Computed values

At the the study of adsorption in HSE06+D4 (starting from r2SCAN's structures) level, a (011) slab of monoclinic HfZrO [P2_1/c] (slab: large) shows a ΔE_ads of H (HSE06-D4) of -0.91 eV.
At the vdW-DF3-opt2 level, a (20-1) slab of monoclinic Nd2BC [C2/m] shows an electron work function of 3.38 eV.
According to r2SCAN, stannite CuZn2GaS4 has a volume per atom of 19.1 Å^3/atom. In the lab, it shows a volume of 19.03 Å³/atom (299 K, diffraction).
According to HSE06+D3, wurtzite MgS [P63mc] (no spin) has a volume per atom of 21.8 Å^3/atom. In the lab, MgS (Fm-3m) shows a volume of 17.61 Å³/atom (diffraction).
At the the study of adsorption in HSE06+D4 (starting from r2SCAN's structures) level, the (010) surface of BaAg2GeTe4 [I222] shows a CO adsorption energy (HSE06+D4) of -0.41 eV.
According to r2SCAN, monoclinic Ti4TaC4 [C2/m] has a bulk modulus of 222 GPa.
According to r2SCAN+U, trigonal TmMn2O6 [P-31m] has a volume per atom of 11.0 Å^3/atom.
According to r2SCAN, orthorhombic Y2Mo3O12 [Pbcn] (temperature: 300, carriers: electrons, doping: 19) has an AMSET input longitudinal modulus of 53 GPa.
According to r2SCAN+rVV10, neutral V_{Pt} in fct CoPt has a net moment change per monovacancy (ΔM_vac) of 0.16 μB.
At the r2SCAN+D4 level, rhombohedral YSbSe3 [R3m] shows a volume per atom of 27.8 Å^3/atom.
At the r2SCAN+rVV10 level, a (111) slab of tetragonal Ba3CdO [I4/mcm] shows a surface energy σ of 0.56 J m⁻².
At the r2SCAN level, a (0001) slab of Sm-type Gd shows an electron work function of 3.66 eV. As measured, Gd (P63/mmc) has a work function of 3.3 eV ((0001) face).
At the HSE06 level, Ba3Fe3SbSi2O14 [P321] shows a theoretical minimum direct band gap of 4.34 eV, a ρ_calc of 4.89 g/cm³ and an E_compound − E_competing phases of -17 meV atom⁻¹.
At the r2SCAN level, orthorhombic La2Zn5In [Cmcm] (remark: with most of the surface rearranged) shows an elongation of the Wulff shape of 1.01, a flatness of the equilibrium crystal habit of 1.02, a weighted surface energy of the Wulff shape of 1.021 J m⁻², a formation energy of a 5-nanometer particle of -0.262 eV/atom and a sphericity of the Wulff shape of 0.95.
According to r2SCAN, cubic V4Mo3Al [Im-3m] has a ρ_calc of 7.55 g/cm³, an E_compound − E_competing phases of 13 meV atom⁻¹, a cohesive energy per atom of 5.09 eV/atom and an electronic density of states at the Fermi level N(E_F) of 0.36 per eV per atom.
According to HSE06, as a correction to r2SCAN+rVV10, a (130) slab of α-Zn3V2O8 (remark: about 0.3 eV less on a face of like energy) has an ionization energy (HSE06) of 9.13 eV and an EA (HSE06) of 4.81 eV.